Calculated properties

At the DFT-LDA level, rutile SnO2 (P42/mnm) (remark: without LO-TO splitting) shows a highest-frequency Γ mode without LO–TO splitting of 755 1/cm. When it is measured, the highest zone-centre phonon is 777 cm⁻¹ (rutile, single crystal, B2g mode).

At the revPBE+D3 level, Co2TiSi (Fm-3m) shows a site-resolved spin magnetic moment of Co of 1.00 μB and a site-resolved spin magnetic moment of Ti of 0.02 μB.

According to PBE0, holmium orthoferrite (HoFeO3) has an electronic part of the relative permittivity (ε_el) of 4.93.

According to vdW-DF3-opt2, ErPO4 (I41/amd) has a heat of formation of -3.23 eV/atom. Measurements on it find a formation enthalpy of -1985 kJ/mol (powder, 298 K, oxide-melt drop solution calorimetry).

At the BEEF-vdW, with its ensemble's spread level, CsCl-type LuPd shows a heat of formation of -0.90 eV/atom.

According to DFT-LDA, delafossite CuInO2 (R-3m) has a cell length a of 3.272 Å and a unit-cell edge length c of 17.075 Å. In the lab, CuInO2 (R-3m) shows a = 3.29, c = 17.39 Å (3-layer polytype, powder).

According to HSE06+D3, B2 PdIn has a cell length a of 3.213 Å. When it is measured, a = 3.246 Å (CsCl type).

According to HSEsol, 2H-SnS2 (P-3m1) (remark: the highest polar mode's) has a Γ-point TO mode frequency of 357 1/cm.

At the r2SCAN meta-GGA level, monoclinic KZn4(BO3)3 (P2/c, #13) shows a cell length a of 6.891 Å, a lattice constant b of 4.990 Å, a unit-cell edge length c of 12.508 Å and a ∠(a, c) of 92.81 degrees.

According to B3LYP, rhombohedral vanadium trichloride (VCl3) (R-3, #148) has a calculated E_g^dir of 2.93 eV. As measured, VCl3 (R-3) has a band gap of 2.08 eV (film, 1 layer, 4.3 K, scanning tunnelling spectroscopy).

According to HSE06+D3, tetragonal RbSn2Br5 (I4/mcm, #140) has a calculated E_g^dir of 3.21 eV. In the lab, RbSn2Br5 (I4/mcm) shows a band gap of 3.08 eV (powder, diffuse reflectance).

According to DFT (PBEsol), B2 PdAl (Pm-3m, #221) has a mean atomic volume of 14.1 Å³ per atom.

According to DFT (PBEsol), tetragonal aurous iodide (AuI) (P42/ncm, #138) has a cell length a of 4.205 Å and a unit-cell edge length c of 14.177 Å. In the lab, it shows a = 4.35 Å (AuI type, tetragonal).

According to B3LYP, red lead (Pb3O4) has a cell length a of 9.101 Å and a unit-cell edge length c of 6.724 Å. Experimentally, it has a = 8.815, c = 6.565 Å (minium, 298 K, X-ray diffraction).

At the revPBE+D3 level, inverse spinel triiron tetraoxide (remark: D3 may have made this false) shows a site-resolved spin magnetic moment of Fe of 3.41 μB. Measurements on it find an ordered moment of 3.6 μB (single crystal, for Fe, 298 K, B (octahedral) site, possibly 1.2% Ti, room temperature uncertain).

At the revPBE+D3 level, cubic titanium(IV) bromide (TiBr4) (Pa-3, #205) shows a cell length a of 11.009 Å. Experiment gives it a = 11.258 Å (diffraction).

At the r2SCAN meta-GGA level, tetragonal NaYTe4O10 (P42/nbc, #133) shows a heat of formation of -1.71 eV/atom.

According to r2SCAN meta-GGA, brucite MDH has a bulk modulus B of 54 GPa. In experiments on it, the bulk modulus is 42 GPa (quasi-hydrostatic compression).

At the vdW-DF-cx level, sillenite bismuth silicon oxide shows an elastic tensor component C33 of 134 GPa, an elastic tensor component C44 of 27.8 GPa and an elastic tensor component C66 of 27.8 GPa. As measured, Bi12SiO20 (I23) has a C44 of 25 GPa (295 K, piezoelectric resonance).

At the r2SCAN meta-GGA level, TiMn2 Laves phase shows a cohesive energy (E_c) of 3.85 eV/atom.

According to HSE06+D3, tetragonal ScAg2 (I4/mmm, #139) has a mean atomic volume of 17.6 Å³ per atom.

At the DFT (PBEsol) level, cubic LaV2Al20 (Fd-3m, #227) shows a heat of formation of -0.21 eV/atom.

According to r2SCAN+rVV10, hexagonal lutetium manganite (P63cm, #185) has a heat of formation of -3.08 eV/atom.

At the B3LYP level, orthorhombic SrSn2Se4 (Fdd2, #43) (remark: it relaxed far from the starting structure) shows a calculated band gap of 2.64 eV.